Calculated properties

anorpiment (As2S3), under 1 GPa; PET-OMAD-S+D3(BJ) (machine-learned potential); atomic volume 20.4 Å^3/atom; vs experiment: As2S3 (P-1) at ambient pressure: volume = 24.42 Å³/atom (diffraction)
MnAl2Pb in P63/mmc; r2SCAN-L; density of states within about 0.2 eV of the Fermi energy 0.794 states/eV per atom; near-EF spin polarization -52.41 %
MnP-type MoAs, -0.75% axial strain in the [010] direction; r2SCAN+rVV10; density of states within about 0.2 eV of the Fermi energy 0.526 states/eV per atom; total energy per atom referenced to zero strain 0.466 meV atom⁻¹; longitudinal stress in uniaxial tension (+) or compression (−) -1.421 GPa
HfNb5VN7 in I4mm; GGA-PBEsol; ΔHf -1.32 eV atom⁻¹